InGa2B2Bi5 (space group R3m) by DFT (PBEsol) (remark: without LO-TO splitting) → top zone-centre optical mode 455 1/cm
CsRbY2Se4 (space group P-6m2) by PET-OMAD-S (machine-learned potential) (remark: without LO-TO splitting) → top zone-centre optical mode 229 1/cm
TiMoZnAl (space group Pmmm) by DFT (PBEsol) (remark: without LO-TO splitting) → top zone-centre optical mode 331 1/cm
SrBePH (space group P3m1), on the lattice of CaBePH by DFT (r2SCAN) (remark: without LO-TO splitting) → top zone-centre optical mode 1540 1/cm
ZrTiSe4 (space group P2/m), +3% biaxial strain in the (100) plane by HSE06+D3(BJ) (remark: without LO-TO splitting) → top zone-centre optical mode 290 1/cm
BaPb2Te3 (space group P-3m1), in the unit cell of BaSn2Te3 by DFT (PBEsol) (remark: without LO-TO splitting) → top zone-centre optical mode 128 1/cm
Ba2InO3F (space group P4/nmm), under biaxial strain of +2% in the (001) plane by DFT (r2SCAN) (remark: without LO-TO splitting) → top zone-centre optical mode 572 1/cm
coesite (SiO2) (space group C2/c), under biaxial strain of +1% in the (010) plane by DFT (PBEsol) (remark: without LO-TO splitting) → top zone-centre optical mode 1186 1/cm; vs experimental value: unstrained SiO2 (rutile (stishovite), P42/mnm): highest zone-centre phonon = 967 cm⁻¹ (Raman scattering)